First-principles data

When hexagonal Mn3Ge (No. 194) (-2.25% uniaxial strain along [0001]) is calculated with BLYP, the density of states within about 0.2 eV of the Fermi level is 1.387 states/eV per atom, the spin polarisation near the Fermi level is -20.49 % and the largest spin moment on one atom is 2.038 μB. In experiments on unstrained Mn3Ge (hexagonal, breathing kagome, P63/mmc), the ordered moment is 2.2 μB (for Mn, 10 K, polarized neutron diffraction).

We ran rev-vdW-DF2 on TiWB2 (Amm2) and found that its density of states within about 0.2 eV of the Fermi level is 0.218 states/eV per atom and its mean Fermi velocity is 4.627 10⁵ m/s.

We ran HSE06 on hexagonal TiAuAl (No. 187) and found that its density of states within about 0.2 eV of the Fermi level is 0.436 states/eV per atom, its mean Fermi velocity is 4.872 10⁵ m/s, its shear modulus (Hill average) is 68.59 GPa, its Young's modulus (Hill average) is 177.5 GPa, its elastic constant C11 is 256.5 GPa and its elastic constant C12 is 116.5 GPa.

When rhombohedral Lu5C (No. 166) is calculated with PBEsol, the density of states within about 0.2 eV of the Fermi level is 1.002 states/eV per atom, the shear modulus (Hill average) is 30.79 GPa, the Young's modulus (Hill average) is 78.18 GPa, the elastic constant C11 is 121.8 GPa, the elastic constant C12 is 39.68 GPa and the elastic constant C13 is 18.64 GPa.

When orthorhombic TaRuO4 (No. 65) is calculated with PBEsol+SOC, the density of states within about 0.2 eV of the Fermi level is 0.555 states/eV per atom, the largest spin moment on one atom is 0.657 μB and the largest orbital moment on one atom, in size is 0.080 μB.

We ran HSE03 on C54 TiGe2 (Fddd) and found that its density of states within about 0.2 eV of the Fermi level is 0.296 states/eV per atom.

We ran r2SCAN on cubic AuZn3 (No. 221) and found that its density of states within about 0.2 eV of the Fermi level is 0.231 states/eV per atom and its mean Fermi velocity is 13.95 10⁵ m/s.

When tetragonal NaInSi (No. 129) (on the lattice of NaAlSi) is calculated with MS2, the density of states within about 0.2 eV of the Fermi level is 0.200 states/eV per atom.

We ran LDA (VWN) on rhombohedral La2SnSe (No. 166) and found that its density of states within about 0.2 eV of the Fermi level is 0.467 states/eV per atom and its mean Fermi velocity is 3.223 10⁵ m/s.

We ran r2SCAN on cubic InZn (No. 227) and found that its density of states within about 0.2 eV of the Fermi level is 0.360 states/eV per atom.

We ran BEEF-vdW on tetragonal Hf2Ti2O (No. 123) and found that its density of states within about 0.2 eV of the Fermi level is 0.848 states/eV per atom.

We ran PBEsol on trigonal PdTe2 (No. 164) (-1.5% uniaxial strain along [0001]) and found that its density of states within about 0.2 eV of the Fermi level is 0.488 states/eV per atom, its mean Fermi velocity is 6.689 10⁵ m/s, its energy relative to the unstrained cell is 0.987 meV/atom and its uniaxial stress, positive in tension is -0.838 GPa.

We ran BEEF-vdW on orthorhombic Au3Cu5 (No. 65) (at 12 GPa) and found that its density of states within about 0.2 eV of the Fermi level is 0.288 states/eV per atom.

We ran PBEsol on hexagonal YHfAl6 (No. 187) and found that its density of states within about 0.2 eV of the Fermi level is 0.332 states/eV per atom, its shear modulus (Hill average) is 49.33 GPa, its Young's modulus (Hill average) is 125.8 GPa, its elastic constant C11 is 133.3 GPa, its elastic constant C12 is 73.54 GPa and its elastic constant C13 is 65.11 GPa.

When orthorhombic Ta5Ru3 (No. 65) is calculated with WC, the density of states within about 0.2 eV of the Fermi level is 0.658 states/eV per atom.

We ran SG4 on TaNiCuSi2 (I-4m2) and found that its density of states within about 0.2 eV of the Fermi level is 0.217 states/eV per atom, its shear modulus (Hill average) is 75.01 GPa, its Young's modulus (Hill average) is 200.4 GPa, its elastic constant C11 is 260.8 GPa, its elastic constant C12 is 188.7 GPa and its elastic constant C13 is 159.3 GPa.

When hexagonal LaAuZn (No. 187) is calculated with r2SCAN+SOC, the density of states within about 0.2 eV of the Fermi level is 0.698 states/eV per atom.

We ran r2SCAN on tetragonal CaCo2Si2 (No. 139) (+3% uniaxial strain along [110], other dimensions held) and found that its density of states within about 0.2 eV of the Fermi level is 0.410 states/eV per atom, its energy relative to the unstrained cell is 10.90 meV/atom and its uniaxial stress, positive in tension is 7.540 GPa.

When MoRh5 (P-62m) is calculated with HSE06, the density of states within about 0.2 eV of the Fermi level is 0.690 states/eV per atom.

We ran HISS on tetragonal HfPt2 (No. 139) and found that its density of states within about 0.2 eV of the Fermi level is 0.383 states/eV per atom and its mean Fermi velocity is 5.403 10⁵ m/s.

We ran r2SCAN on hexagonal Ba2Zn2SiPb (No. 187) and found that its density of states within about 0.2 eV of the Fermi level is 0.279 states/eV per atom.

We ran HSE06 on tetragonal Ti3Cu (No. 123) and found that its density of states within about 0.2 eV of the Fermi level is 0.474 states/eV per atom and its mean Fermi velocity is 3.100 10⁵ m/s.

We ran SG4 on cubic Au3In (No. 221) and found that its density of states within about 0.2 eV of the Fermi level is 0.302 states/eV per atom and its mean Fermi velocity is 12.26 10⁵ m/s.

When cubic Ti3P (No. 223) is calculated with r2SCAN, the density of states within about 0.2 eV of the Fermi level is 1.338 states/eV per atom.

We ran LDA+SOC on trigonal Y3AsS2 (No. 164) (on the lattice of Sc3AsS2) and found that its density of states within about 0.2 eV of the Fermi level is 0.323 states/eV per atom.

We ran LDA on orthorhombic VNb2 (No. 65) and found that its density of states within about 0.2 eV of the Fermi level is 1.673 states/eV per atom.

When rhombohedral RuIr4 (No. 166) is calculated with r2SCAN, the density of states within about 0.2 eV of the Fermi level is 0.868 states/eV per atom.

When orthorhombic La2AlSi (No. 38) is calculated with PBEsol, the density of states within about 0.2 eV of the Fermi level is 0.933 states/eV per atom, the mean Fermi velocity is 2.602 10⁵ m/s, the shear modulus (Hill average) is 22.32 GPa, the Young's modulus (Hill average) is 59.24 GPa, the Drude plasma energy (mean over directions) is 3.054 eV and the resistivity times mean free path, ρλ (mean over directions) is 17.01 10⁻¹⁶ Ω m².

We ran r2SCAN+rVV10 on orthorhombic ordered Hf1.5Zr0.5CN (No. 25) and found that its density of states within about 0.2 eV of the Fermi level is 0.176 states/eV per atom.

When tetragonal TaAg2Cu3 (No. 99) is calculated with PBEsol, the density of states within about 0.2 eV of the Fermi level is 0.509 states/eV per atom.

We ran PBEsol on rocksalt ZrC (No. 225) (+2% uniaxial strain along [111]) and found that its density of states within about 0.2 eV of the Fermi level is 0.154 states/eV per atom, its mean Fermi velocity is 5.312 10⁵ m/s, its energy relative to the unstrained cell is 6.059 meV/atom and its uniaxial stress, positive in tension is 7.712 GPa.

When hexagonal ScPtGa (No. 194) is calculated with HSE06, the density of states within about 0.2 eV of the Fermi level is 0.294 states/eV per atom, the shear modulus (Hill average) is 56.71 GPa, the Young's modulus (Hill average) is 148.9 GPa, the elastic constant C11 is 279.1 GPa, the elastic constant C12 is 141.2 GPa and the elastic constant C13 is 73.37 GPa.